DFT (PBEsol) gives a neutral N vacancy (V_{N}) (site 1 of 4) in Cr5Ta3N4 (No. 99) (48-atom cell) (remark: doubtful) a near-Fermi-level density of states (DOS, window half-width ≈ 0.4 eV) of 0.457 states/eV per atom, a spin polarization near the Fermi level of 6.14 %, a total magnetic moment per cell of 7.276 Bohr magnetons and a maximum atom-resolved spin moment of 1.989 Bohr magnetons.

DFT (PBEsol) gives Ti substituting for Zr (Ti_{Zr}) in Al3PdZr2 (No. 166) (1 in 8) a substitution energy of 0.51 eV.

HSE06 hybrid DFT gives Cd3MgSTe3(11-20) surface (No. 156) (8.9 Å film) an E_vac − E_CBM of 3.40 eV.

DFT (PBEsol) predicts that CrNbB8 (No. 12) has a cell volume per atom of 8.2 Å3/atom.

HSE06 hybrid DFT gives Zn substituting for Co (Zn_{Co}) in InCoIrHf (No. 216) (1 in 8) a substitution energy of 0.86 eV.

EV93 predicts that Nb substituting for Zn in ZnAl2O4 spinel (Fd-3m) (1 in 8) (remark: doubtful: the moment doesn't fit the electron count, so bands are partly filled on this k-mesh) has a computed largest E_g near the Fermi energy of 3.439 eV and a computed occupied-unoccupied gap of 0.000 eV.

r2SCAN meta-GGA gives InPdBa(110) surface (No. 12) (8.8 Å film) a γ_surf of 0.82 J m⁻².

MACE-MPA-0 (machine-learned potential) gives Al3CuCo2(101) surface (No. 123) (5.4 Å film) a γ_surf of 2.17 J m⁻².

BLYP gives La2NBi(100) surface (No. 129) (7.2 Å film) a valence band maximum below the vacuum level of 2.18 eV.

HSE06@PBE predicts that ZnBaOS (No. 36) has a computed band gap of 3.65 eV. Measurements on ZnBaOS (Cmcm) find an optical gap of 3.9 eV (give or take 0.3, at an unstated temperature, by diffuse-reflectance spectroscopy).

BLYP gives Co substituting for Ni (next to 3 Ge) in La2Ni2GeSi (P-6m2) (1 in 8) a near-Fermi-level density of states (DOS, window half-width ≈ 0.4 eV) of 0.929 states/eV per atom.

r2SCAN meta-GGA predicts that neutral antisite Cr on the Cu sublattice (Cr_{Cu}) in Cr3Cu2SbSe8 (No. 166) (28-atom cell, from the pure elements) (remark: doubtful: it includes the strain energy of another functional's geometry) has a defect formation energy of -0.29 eV.

DFT (PBEsol) gives neutral antisite Mo on the Mn sublattice (Mo_{Mn}) in Mn3CrMo2 (No. 166) (24-atom cell, from the pure elements) a defect formation energy of 1.08 eV.

r2SCAN meta-GGA gives tetragonal NaBH4(110) surface (No. 137) (9.0 Å film) an E_vac − E_CBM of 0.42 eV.

DD-PBE0 gives Mn substituting for Fe in Ca2FeSbO6 (P21/c) (1 in 4) (remark: not the ground state) a computed largest E_g near the Fermi energy of 2.131 eV, a computed occupied-unoccupied gap of 2.131 eV, a total magnetic moment per cell of 19 Bohr magnetons and a maximum atom-resolved spin moment of 4.118 Bohr magnetons.

DFT (PBEsol) gives KSnBr3 (Cmcm) an average electron effective mass of 0.47 m₀.